First-principles data

compound, symmetry, method, result, observed
EuSeO₃, "P1̄, No. 2", r²SCAN, magnetization M 1.40 Bohr magnetons per atom, -
KCu₃S₂, "R3̄m, No. 166", GGA-PBE, "calculated smallest direct band-gap energy E_g,dir 1.28 eV", "KCu3S2 (C2/m): band gap = 1.46 eV (powder, UV-vis absorption)"